DFT results

formula  symmetry  system  functional  cell volume per atom [Å^3/atom]  observed
Ni2Pd4Co3In3  No. 156  -  PET-OMat-S (machine-learned potential)  14.9  -
ordered GaSe0.5S0.5  No. 160  -1% biaxial strain in the (0001) plane  PET-OMat-S+D3(BJ) (machine-learned potential)  22.6  -
Hf3NiC  No. 63  -  r2SCAN meta-GGA  16.0  -
Nb2AuC  No. 194  +1% biaxial strain in the (11-20) plane  MACE-MPA-0 (machine-learned potential)  15.3  -
Zr4Ni4Si3Ge  No. 6  -  DFT (PBEsol)  14.7  -
YCoIn5  No. 123  +0.8% uniaxial strain along [001]  BLYP  24.5  -
BaZn2As2  No. 164  -2% biaxial strain in the (0001) plane  DFT (PBEsol)  22.8  unstrained BaZn2As2 (Pnma): volume = 23.19 Å³/atom (diffraction)
MnFeIr2Co2Pb2  No. 115  -  r2SCAN meta-GGA  15.5  -
HfVAg  No. 129  -  PET-OMAD-S (machine-learned potential)  16.9  -
VNO2F6  No. 65  at 0.5 GPa  r²SCAN+D3(BJ)  11.7  -
ZrCo2In  No. 225  -  PET-OMat-S (machine-learned potential)  15.5  -
In6GaP7  No. 146  -  DFT (PBEsol)  24.5  -
CrAu5  No. 12  -  DFT (PBEsol)  16.6  -
RhBiSe  P213  at 1.5 GPa  SevenNet-l3i5 (machine-learned potential)  21.4  -
KNaTl2Cl8  I-4  -3% uniaxial strain along [100]  r2SCAN meta-GGA  28.4  -
Hf2PdZn  No. 225  -  r2SCAN meta-GGA  18.1  -